DFT results

K2MgCdAs2 (P-4m2) by LDA (remark: doubtful: it includes the strain energy of another functional's geometry) → E_form -0.58 eV atom⁻¹
rhombohedral Pb3Sn2S2Se3 (R3m, no. 160) by r2SCAN (remark: doubtful) → calculated electronic band gap 0.21 eV
orthorhombic ordered Ga0.5Al0.5As0.5Sb0.5 (Pmc2_1, no. 26), +1% biaxial strain in the (100) plane, other dimensions held by PBEsol → strain energy 2.348 meV per atom, avg. in-plane stress (+ = tension) 1.434 GPa
rhombohedral ordered Cd0.25Hg0.75Te (R3m, no. 160), at 1 GPa by Stillinger-Weber (force field) → lowest optical phonon frequency at Γ (imaginary shown as negative) 27.26 cm-1
rhombohedral YNaSTe (R3m, no. 160) by M06 → calculated electronic band gap 2.75 eV
orthorhombic ordered Zn0.25Hg0.75S0.75Te0.25 (Pmn2_1, no. 31) by r2SCAN+SOC → E_form -0.38 eV atom⁻¹
monoclinic MoSTe (Cm, no. 8) by r2SCAN+D3(BJ) (remark: without LO-TO splitting) → highest-frequency Γ mode without LO–TO splitting 413 cm-1
GaAl5P5As (Cm), +2% biaxial strain in the (001) plane by r2SCAN → lowest optical phonon frequency at Γ (imaginary shown as negative) 90.44 cm-1, mean clamped-ion dielectric constant 7.903, long-wavelength index of refraction (isotropic average) 2.811
trigonal VSnS2Se2 (P-3m1, no. 164), on the lattice of NbSnS2Se2 by rVV10 → calculated electronic band gap 0.00 eV
ilmenite-type zinc metastannate (R-3, no. 148) by HISS → calculated electronic band gap 4.70 eV [lab value: band gap = 3.7 eV (powder, optical absorption)]
trigonal ordered Sn0.5Ge1.5C (P3m1, no. 156), +1.6% biaxial strain in the (0001) plane by PBEsol → lowest optical phonon frequency at Γ (imaginary shown as negative) 66.74 cm-1
rhombohedral barium titanate, at 10 GPa by HSE06 → calculated electronic band gap 3.35 eV [lab value: BaTiO3 (tetragonal perovskite) at ambient pressure: band gap = 3.2 eV (approximate value)]
tetragonal Cs3O4F (I4/mmm, no. 139) by HSE06 → density of states N(E) averaged over approximately E_F ± 0.2 eV 1.195 states/eV per atom
orthorhombic ordered In0.25Ga0.5Al0.25As (Pmm2, no. 25), on the lattice of InGa2AlP4 by GW (G₀W₀@PBEsol) → calculated smallest direct gap 1.769 eV
tetragonal Ba2OTe (P4/nmm, no. 129) by PET-OMat-S (machine-learned potential) → orientation-averaged phonon thermal conductivity at 300 K 1.891 W/mK, phonon thermal conductivity κ_ph in the plane normal to c at 300 K 2.264 W/mK, c-axis lattice thermal conductivity at 300 K 1.146 W/mK, directionally averaged lattice thermal conductivity at 300 K without isotope scattering 1.904 W/mK
monoclinic rhodium copper telluride RhCuTe4 (P2/m, no. 10), -0.8% uniaxial strain along [100] by HSE06 → density of states N(E) averaged over approximately E_F ± 0.2 eV 0.230 states/eV per atom
cubic Pd7Ga intermetallic (Fm-3m, no. 225) by SOGGA → lowest optical phonon frequency at Γ (imaginary shown as negative) 68.20 cm-1
trigonal barium iron oxide BaFe2O6 (P-31m, no. 162) by PBEsol (remark: not the ground state) → c44 35.62 GPa, highest phonon frequency at q = 0 for the cell used in the calculation 658.3 cm-1, maximum local spin moment 2.163 Bohr magnetons, ν_VRH 0.332, longitudinal sound velocity v_l (polycrystalline) 5.755 km s⁻¹, aggregate shear-wave velocity V_S 2.887 km s⁻¹
KNaBaSn (F-43m) by AM05 → hole eff. mass (directional harmonic avg.) 0.469 m₀
orthorhombic CsKAuBi intermetallic (Ama2, no. 40) by r2SCAN (remark: doubtful) → mean clamped-ion dielectric constant 7.456, long-wavelength index of refraction (isotropic average) 2.731
CdSe (Fm-3m) by optB86b-vdW → density of states N(E) averaged over approximately E_F ± 0.2 eV 0.333 states/eV per atom, mean carrier speed at the Fermi energy 3.978 10⁵ m/s
tetragonal Ge2Si (I4/mcm, no. 140) by PBEsol → E_form 0.33 eV atom⁻¹
rhombohedral potassium sodium bismuth bromide KNa2BiBr6 (R3, no. 146), +0.8% biaxial strain in the (0001) plane by LDA → strain energy 0.290 meV per atom, avg. in-plane stress (+ = tension) 0.185 GPa
monoclinic ordered RbGaSe0.5Te1.5 (C2, no. 5) by r2SCAN → calculated electronic band gap 1.86 eV